KPbO2 (P-1): calculated and measured properties

Volume
- calculated, r2SCAN: 17.74 Å³/atom
- experiment: 17.58 Å³/atom (diffraction)